Formula, Space group, Case, Method, Remark, Result, experiment
La₆N₂O₂SeS₃, Cm, -, DFT-HSE06, doubtful: it includes the strain energy of another functional's geometry, enthalpy of mixing ΔH_mix from the C2/m end members La₃NOS₂ and La₃NOSe₂ 8.083 meV atom⁻¹, -
Sr₃TiAl₂O₉, P3̄m1, "(0001)-plane biaxial strain: +1%, cell clamped out of plane", vdW-DF-cx, -, average DOS within approximately ±0.4 eV of the Fermi level 0.569 states/eV per atom, -
silica, P1, -, DFT-PBEsol, -, lowest ω_opt(Γ) (< 0 if imaginary) 48.78 1/cm; average high-frequency dielectric constant 2.060; direction-averaged n(0) 1.435, "SiO2 (amorphous): refractive index 1.46 (glass); SiO2 (α-quartz, P3121): electronic permittivity 2.4"
Co₂PdAl₃, P4/mmm, -, DFT-r2SCAN, -, average DOS within approximately ±0.2 eV of the Fermi level 0.292 states/eV per atom, -
ZnAu₂Al, P4/mmm, -, optB86b-vdW, doubtful: it includes the strain energy of another functional's geometry, ΔEf -0.26 eV per atom, -
P4Se3, Pnma, -, PET-OMat-S+D3(BJ) (machine-learned potential), -, ΔEf 0.01 eV per atom, -
indium tantalate, Cmmm, "uniaxially strained by +2% along [100], zero transverse strain", DFT (LDA), -, "strain energy Es 6.653 meV atom⁻¹; σ (uniaxial, tension positive) 9.515 GPa", -
Sr2Pd2Ag, Immm, +2.25% shear strain between [010] and [100], TM, -, average DOS within approximately ±0.2 eV of the Fermi level 0.345 states/eV per atom; strain energy Es 1.543 meV atom⁻¹; τ_shear 0.892 GPa, -
WReTeSe₃, Pmn2₁, -, DFT (LDA), doubtful: it includes the strain energy of another functional's geometry, ΔEf -0.25 eV per atom, -
Ni₄Al₃Ge, Im3̄m, -, DFT-r2SCAN, -, ΔEf -0.52 eV per atom, -
Hf₂ZrGeO₈, C222, -, DFT-PBEsol, -, lowest ω_opt(Γ) (< 0 if imaginary) 106.2 1/cm; average high-frequency dielectric constant 4.331; direction-averaged n(0) 2.081, -
TiTaMoIr, F-43m, -, DFT-r2SCAN, -, volume 15.7 A^3/atom, -
Mg₃Hf₂ZrO₉, Cmmm, -, SevenNet-l3i5 (machine-learned potential), -, ΔEf -2.63 eV per atom, -
K₂OsO₂Cl₄, I4/mmm, -, DFT (LDA), -, ΔEf -1.49 eV per atom, -
Cs2Sn2Br3Cl2I, Amm2, -, DFT-r2SCAN, -, mh* (harmonic average over directions) 0.112 m_0, -
HfGeO4, C2/m, -, HSE06+BSE, -, ground-state direct-exciton binding energy 0.584 eV; energy of the first bright exciton 5.154 eV; 589 nm refractive index with excitonic contributions included 1.994, -
monoclinic Cu₂SiS₃, -, "(001) biaxial strain, ε = +1.5%", DFT-r2SCAN, -, distance from Si to its farthest first-shell neighbor 2.242 Å; out-of-plane strain ε⊥ for the (001) orientation -0.961 %, -
CaTlO₆Cl, P312, -, RS-DDH+SOC, -, theoretical band gap 3.25 eV, -
LiBO2, Cc, -, GW (G₀W₀@r2SCAN), -, theoretical band gap 8.14 eV, LiBO2 (P21/c): optical gap 7.56 eV (vacuum-UV transmission cutoff)
germanium diselenide, I4̄2d, "(110) biaxial strain, ε = -3%", DFT-PBEsol, without LO-TO splitting, highest-frequency Γ mode without LO–TO splitting 296 1/cm, -
C₂BiO₃, C2/m, "(100) biaxial strain, ε = -0.8%", rVV10, -, volume 14.0 A^3/atom, -
AlIn₃NP₂As, Pm, -, DFT-r2SCAN, -, calculated density 4.993 g cm⁻³; mean nearest-neighbour distance 2.328 Å; lattice parameter a 6.488 Å; b-axis length 3.851 Å; cell length c 6.956 Å; β (conventional cell) 91.58 °, -
Pt3Pd, I4/mmm, +3% biaxial strain in the (001) plane, DFT-HSE06, -, theoretical band gap 0.00 eV, -
ScGaAlN3, P3m1, -0.5% uniaxial strain along [1-100], PET-OMat-S (machine-learned potential), -, Tr(κL)/3 at 300 K 7.035 W/m·K; phonon thermal conductivity perpendicular to the c-axis at 300 K 7.788 W/m·K; κL along the c axis at 300 K 5.530 W/m·K; average lattice thermal conductivity of the isotopically pure crystal at 300 K 7.051 W/m·K, -
ordered Hf₀.₅Zr₀.₅Pd, Pmmm, -, DFT-HSE06, without LO-TO splitting, highest-frequency Γ mode without LO–TO splitting 166 1/cm, -
BaZnSn, P63/mmc, -, DFT-r2SCAN, -, "average DOS within approximately ±0.2 eV of the Fermi level 0.195 states/eV per atom; ħω_p (directional average) 1.525 eV; bare in-plane plasma frequency ωp,ab 1.761 eV; unscreened plasma frequency along c 0.879 eV; direction-averaged ρλ 100.7 10⁻¹⁶ Ω m²; (ρλ)_ab 80.97 10⁻¹⁶ Ω m²", -
ordered Cd₀.₂₅Zn₀.₅Hg₀.₂₅Se₀.₂₅Te₀.₇₅, Cm, "(001) biaxial strain, ε = +2%", PET-OMAD-S+D3(BJ) (machine-learned potential), -, lowest ω_opt(Γ) (< 0 if imaginary) 20.05 1/cm, -
SrCo2Si2, I4/mmm, on the lattice of SrCo2Ge2, SevenNet-l3i5 (machine-learned potential), without LO-TO splitting, highest-frequency Γ mode without LO–TO splitting 348 1/cm, -
ordered HgS₀.₂₅Se₀.₇₅, Cm, in the unit cell of Cd₄SSe₃, revM11, -, theoretical band gap 3.95 eV, -
Ca₂RhCuN, P4/mmm, -, SG4, without LO-TO splitting, highest-frequency Γ mode without LO–TO splitting 827 1/cm, -
BaAlNiGe₂, F222, -, optB88-vdW, -, average DOS within approximately ±0.4 eV of the Fermi level 0.361 states/eV per atom, -
BaCaNi, P21/m, +1% uniaxial strain along [100], GAM, -, "strain energy Es 0.120 meV atom⁻¹; σ (uniaxial, tension positive) 0.200 GPa", -